Simulation summary

Within r2SCAN, Cl6In2LaTl (R3, #146) (remark: doubtful: it relaxed to a cell whose proportions differ from the given one's by over 8%) is found to have a theoretical E_g (direct) of 3.618 eV.

Within r2SCAN, MnSb4Se7 (C2/m, #12) (spins parallel) is found to have a volume per atom of 28 A^3/atom.

Within PBEsol, Mg4La2NdCu4 (Immm) is found to have a formation energy of -0.1 eV/atom.

Within PET-OMat-S (machine-learned potential), Ga2Ni2PdRh (P4mm, #99) is found to have a c44 of 20.02 GPa and a Poisson's ratio from the Hill-averaged bulk and shear moduli of 0.412.

Within LDA, CuInPd4 (F-43m, #216) is found to have an electronic density of states near the Fermi level (within about 0.2 eV) of 0.588 states/eV per atom.

CdTe2Zn (Aem2, #39) was studied in vdW-DF-C09 (remark: doubtful: it includes the strain energy of another functional's geometry), where its formation energy equals -0.2 eV/atom.

Within WC, MnN2W (P6_3/mmc, #194) (remark: doubtful) is found to have a spin polarization near the Fermi level of -8.68 %.

SeO2 (P212121) (at 2 GPa) was studied in HSE06+D3, where its theoretical E_g (direct) equals 4.951 eV.

Ca3In2O6 (I4/mmm, #139) was studied in PBEsol, where its volume per atom equals 14 A^3/atom.

Within PBEsol, Bi2Eu2OYb2 (I4/mmm, #139) is found to have a volume per atom of 26 A^3/atom.

Sr2Fe3O5 (Cmmm) was studied in PET-OMat-S (machine-learned potential), where its bulk modulus K equals 89 GPa.

chrysene (C18H12) (at 1.5 GPa) was studied in rVV10, where its volume per atom equals 9 A^3/atom. When C18H12 (C2/c) at ambient pressure is measured, the volume is 9.49 Å³/atom (125 K, diffraction).

Within PBEsol, CdMgTe2 (Amm2, #38) (+1% uniaxial strain along [010]) is found to have a median energy of optical transitions of 4.403 eV, a ΔE vs. the undeformed cell of 0.205 meV atom⁻¹ and a uniaxial normal stress (compression negative) of 0.234 GPa.

Within EAM (force field), TiMo3 (R-3m) (-3% biaxial strain in the (11-20) plane) is found to have a volume per atom of 15 A^3/atom.

LiBa4Nb3O12 (Im-3m) was studied in SevenNet-0 (machine-learned potential), where its min. optical phonon freq. at Γ (imag. as negative) equals -141.7 cm-1.

LaZrN2 (R-3m) was studied in r2SCAN, where its unit-cell parameter a equals 3.387 Å, its c lattice constant equals 17.65 Å, its crystal density equals 7.332 g/cm³ and its ⟨d_NN⟩ equals 2.378 Å.

Within PBEsol, CuTi3 (Pm-3m, #221) (+1% biaxial strain in the (110) plane) (remark: doubtful) is found to have a mean in-plane stress σ_∥ (positive = tensile) of 0.851 GPa.

CLu6N2 (C2/m, #12) was studied in MACE-MPA-0 (machine-learned potential), where its min. optical phonon freq. at Γ (imag. as negative) equals 82.22 cm-1.

Within AM05, alpha-Li3N (+1% biaxial strain in the (0001) plane) (remark: without LO-TO splitting) is found to have a highest optical phonon frequency at Γ of 676 cm-1.

Within r2SCAN+D3(BJ), Se2TeZr (Pm, #6) (on the lattice of ZrTeS2) is found to have an electronic density of states near the Fermi level (within about 0.2 eV) of 0.182 states/eV per atom.

Within HSE06, As4LaSc3Se4 (Pm, #6) is found to have a formation energy of -1.4 eV/atom.

Within CAM-B3LYP, O8PbSn3 (Pm, #6) (+2% biaxial strain in the (001) plane) is found to have a theoretical E_g (direct) of 4.746 eV and a median energy of optical transitions of 12.34 eV.

Ag2AuSb4 (C2/m, #12) was studied in PET-OMAD-S (machine-learned potential), where its volume per atom equals 23 A^3/atom.

CCuPS (Pm, #6) was studied in r2SCAN, where its energy difference ΔE with respect to the R3m arrangement having 40% dissimilar-atom pairs equals -47.21 meV atom⁻¹.